Calculated properties

crystal	symmetry	case	functional	remark	result	expt.
Ba3InAs3	Pnma	-	r2SCAN+rVV10	-	minimum site-exchange energy of two unlike atoms 2.55 eV	-
ordered Hf<sub>0.5</sub>Ti<sub>0.5</sub>O<sub>2</sub>	P2<sub>1</sub>2<sub>1</sub>2, No. 18	-	r2SCAN+rVV10	-	density 7.20 g/cm^3; decomposition energy (negative if stable) 45 meV/atom; cohesive energy of the solid 7.41 eV per atom	Hf0.5Ti0.5O2 (Pbcn): density 7.21 g/cm³
RbAg<sub>3</sub>Sb<sub>2</sub>	C2/m, No. 12	-	DFT (r2SCAN)	-	density 6.74 g/cm^3; decomposition energy (negative if stable) 33 meV/atom; cohesive energy of the solid 2.59 eV per atom; total density of states (TDOS) at E<sub>F</sub> 0.31 per eV per atom	-
rhodochrosite (manganese carbonate)	-	-	r2SCAN+U	-	magnetic moment 0.00 μB/atom	-
Rh<sub>2</sub>Zr<sub>4</sub>Te<sub>13</sub>	C2/m, No. 12	-	r2SCAN+rVV10	-	average volume per atom 29.6 Å^3/atom	-
rocksalt-derived Mg<sub>2</sub>NbN<sub>3</sub>	C2/m, No. 12	-	DFT (r2SCAN)	-	average volume per atom 10.4 Å^3/atom	-
Zr<sub>2</sub>O	Pbcn, No. 60	(023) surface plane	DFT (r2SCAN)	-	electron work function 3.11 eV	-
LaRhIn	P-62m, No. 189	-	r2SCAN, harmonic	-	lowest Γ-point optical phonon frequency (r2SCAN, negative if imaginary) 65 cm-1; highest optical phonon frequency at the Gamma point calculated with r2SCAN without LO/TO splitting 169 cm-1; r2SCAN frequency of the softest cell-doubling mode (imaginary shown as negative) 38 cm-1; r2SCAN most negative phonon frequency (0 if no imaginary modes) 0 cm-1; highest lattice vibrational frequency from the r2SCAN meta-GGA 179 cm-1; average phonon frequency ⟨ω⟩ calculated with r2SCAN 96 cm-1	-
Sc3Sb2S	Immm	face: (0 0 1)	DFT (r2SCAN)	-	A({001})/A<sub>total</sub> from the Wulff construction 0.0 %	-
Zr5Au3	P4/mmm	-	DFT (r2SCAN)	the magnetic order is undecided	maximum on-site magnetic moment 0.51 μB; μ_0M_s 0.00 T; abs((N_↑ − N_↓)/(N_↑ + N_↓)) at E<sub>F</sub> 0.00 %; ferromagnetic stabilization energy relative to the lowest competing magnetic order -4 meV per magnetic atom	-
MgCdGe2As4	I-4	start: r²SCAN	G₀W₀@r2SCAN	-	minimum direct band gap E<sub>g</sub> (G0W0 on r2SCAN) 1.20 eV; r2SCAN-based G0W0 direct–fundamental gap difference 0.00 eV	-
Sn<sub>4</sub>(C<sub>2</sub>O<sub>4</sub>)(PO<sub>4</sub>)<sub>2</sub>	P2<sub>1</sub>/c, No. 14	-	hybrid DFT (HSE06)	-	calculated energy band gap 3.29 eV	-
Y3O4Br	Cmcm	-	an estimate of Ce³⁺'s light (PBEsol ΔSCF and a learned potential's force constants)	-	estimated Ce³⁺ Stokes shift 0.20 eV; estimated FWHM of each of the two Ce³⁺ emission bands at 300 K 185 meV	-
Hf3Cu4Ge2	P-62m	-	DFT (r2SCAN)	-	density 11.24 g/cm^3; decomposition energy (negative if stable) -27 meV/atom; cohesive energy of the solid 5.21 eV per atom; total density of states (TDOS) at E<sub>F</sub> 0.33 per eV per atom	-
SrIn<sub>4</sub>	I4/mmm, No. 139	-	r2SCAN+rVV10	-	magnetic moment 0.00 μB/atom	-
ordered Mg<sub>0.25</sub>Zn<sub>0.75</sub>Te	P-43m, No. 215	-	DFT (r2SCAN)	-	modulus of rigidity (G) 21 GPa; modulus of elasticity in tension 54 GPa	-
Ag<sub>2</sub>ZnSiO<sub>4</sub>	Pc, No. 7	(010) surface plane	the study of adsorption in HSE06+D4 (starting from r2SCAN's structures)	-	adsorption energy E<sub>ads</sub> of H<sub>2</sub>O calculated using HSE06 with the D4 dispersion correction -0.80 eV; adsorption energy E<sub>ads</sub> of NH<sub>3</sub> calculated using HSE06 with the D4 dispersion correction -1.07 eV; E<sub>ads</sub>(H<sub>2</sub>O) − E<sub>ads</sub>(NH<sub>3</sub>) (HSE06+D4) 0.27 eV	-
Pt9Zn2Sb	P4/mmm	interstitial H	DFT (r2SCAN)	-	binding energy of a single interstitial H atom -0.39 eV; ΔV on adding one H atom 3.6 Å3; ΔM<sub>tot</sub> of the cell on adding one H atom 0.00 μB	-
MgBeTe<sub>2</sub>	I-42d, No. 122	-	HSEsol	-	magnetic moment 0.00 μB/atom	-
CoAl<sub>7</sub>Ru<sub>8</sub>O<sub>32</sub>	P-1, No. 2	-	DFT (r2SCAN)	-	density 5.55 g/cm^3; decomposition energy (negative if stable) 12 meV/atom; cohesive energy of the solid 5.44 eV per atom	-
Cu2InGaTe2Se2	C2	-	r2SCAN+rVV10	-	modulus of rigidity (G) 25 GPa; modulus of elasticity in tension 66 GPa	-
ordered MgSe<sub>0.5</sub>S<sub>0.5</sub>	P3m1, No. 156	-	r2SCAN+rVV10	-	density 2.74 g/cm^3; decomposition energy (negative if stable) 43 meV/atom; cohesive energy of the solid 3.90 eV per atom	-
ordered Hg<sub>0.25</sub>Zn<sub>0.75</sub>S	I-42m, No. 121	-	the study of doping limits (r2SCAN+rVV10, against HSE06's band edges)	-	E<sub>pin</sub>(p-type) − E<sub>VBM</sub> -0.21 eV; n-type pinning energy below the CBM 0.29 eV; doping limit (lesser of n-type and p-type) -0.21 eV	-
Y<sub>8</sub>Sc<sub>18</sub>GaN<sub>27</sub>	P3m1, No. 156	-	r2SCANh	-	formation energy -2.00 eV per atom	-